Formula	Symmetry	System	experimental value	Theory	Remark	Result
NbPt<sub>12</sub>Al<sub>3</sub>	P4/mmm, tetragonal	silicon on the aluminum site (site 2 of 2), 1 out of 6	-	r2SCAN	-	density of electronic states g(E) within roughly 0.4 eV on either side of the Fermi level 0.429 states/eV per atom
Ca<sub>2</sub>CuO<sub>3</sub>	Immm, orthorhombic	zirconium on the copper site, with 11.1% zirconium	-	HSE06	doubtful: the cell isn't fully relaxed	density of electronic states g(E) within roughly 0.4 eV on either side of the Fermi level 0.162 states/eV per atom
Pd<sub>2</sub>Sn<sub>3</sub>	P6<sub>3</sub>/mmc, hexagonal	-	-	r2SCAN	-	mean atomic volume 22 Å3/atom
orthorhombic IrSi	-	(1 1 0) surface, 8.4 Å thick film	IrSi (Pnma): work function = 5.08 eV (photoemission in UHV)	LDA	-	electron work function 4.9 eV
Sc<sub>6</sub>InGa<sub>5</sub>	Immm, orthorhombic	neutral antisite scandium on the gallium sublattice (site 1 of 3), 24-atom simulation cell	-	HSE06	-	density of electronic states g(E) within roughly 0.4 eV on either side of the Fermi level 0.567 states/eV per atom
Mg7Pd2Ag	P3m1	-	-	r2SCAN+rVV10	-	density of electronic states g(E) within roughly 0.2 eV on either side of the Fermi level 0.388 states/eV per atom
Mg<sub>2</sub>AgGaSe<sub>4</sub>	I-42m, tetragonal	-	-	PBEsol	-	hole effective mass m<sub>h</sub>* harmonically averaged over directions 0.408 mₑ; max. Γ phonon freq. (computed cell) 281.7 cm^-1; median ħω of optical transitions 5.212 eV
HfSn<sub>3</sub>S<sub>4</sub>Se<sub>4</sub>	Cm, monoclinic	-	-	rVV10	-	formation energy -0.6 eV/atom
In<sub>2</sub>GaAlAs<sub>4</sub>	I-42m, tetragonal	-	-	r2SCAN	-	lattice constant a 5.873 Å; c lattice constant 11.82 Å
GeS<sub>2</sub>	Fdd2, orthorhombic	(0 1 0) surface, 9.4 Å thick film	-	PBEsol	-	conduction band minimum below the vacuum level 4.6 eV
NiSn<sub>3</sub>	P6<sub>3</sub>/m, hexagonal	(10-10) surface, 12.2 Å thick film	-	HSE06	-	computed band-gap energy 0.0 eV
MoVTe<sub>4</sub>	P-3m1, trigonal	neutral vacancy on the tellurium sublattice (site 2 of 4), 36-atom simulation cell	-	r2SCAN	-	total spin magnetic moment of the cell 8 μ_B; highest spin moment of any atom 1.989 μ_B
Zn<sub>2</sub>VO<sub>4</sub>	C2/m, monoclinic	(1 0 0) surface, 15.2 Å thick film	-	optB88-vdW	-	electron work function 4.7 eV
Pb<sub>5</sub>SSe<sub>3</sub>Te	Cm, monoclinic	(0 1 0) surface, 8.7 Å thick film	-	HSE06	-	ionization potential (IP) 5.0 eV
InGa2Al3As6	Pmm2	neutral As interstitial, 24-atom cell, from the pure elements	-	HSE06	doubtful: it includes the strain energy of another functional's geometry	energy of formation 3.3 eV
La<sub>3</sub>ZnIn<sub>2</sub>	P-3m1, trigonal	(10-10) surface, 9.4 Å thick film	-	r2SCAN+SOC	-	electron work function 3.1 eV